Task: estimate the vdW-DF2 result for tetragonal TiNb3 [P4/mmm, no. 123].
Answer: average volume per atom 18.9 Å³ per atom

Q: What does OFR2 give for IrRu3 [P63/mmc]?
A: The average volume per atom is 13.6 Å³ per atom.

Task: estimate the DFT (r2SCAN) result for hexagonal Sc3AuZn3Si2 [P-62m, no. 189].
Answer: average volume per atom 16.9 Å³ per atom

Task: estimate the AM05 result for pyrochlore Sc2Si2O7 [Fd-3m, no. 227].
Answer: average volume per atom 9.1 Å³ per atom
Experimentally, Sc2Si2O7 (C2/m) has a volume of 11.47 Å³/atom (diffraction).

Q: What does SevenNet-0 (machine-learned potential) give for tetragonal Au3SnBi2 [I4/mmm, no. 139]?
A: The average volume per atom is 25.9 Å³ per atom.

Task: estimate the mBEEF result for rhombohedral Y2B [R-3m, no. 166].
Answer: average volume per atom 27.2 Å³ per atom

Q: What does PET-OMat-S (machine-learned potential) give for tetragonal AgCuGa2 [I-4m2, no. 119]?
A: The average volume per atom is 15.8 Å³ per atom.

Q: What does hybrid DFT (HSE06) give for orthorhombic Cs2V2Br5Cl [Amm2, no. 38] (remark: not the ground state)?
A: The average volume per atom is 33.2 Å³ per atom.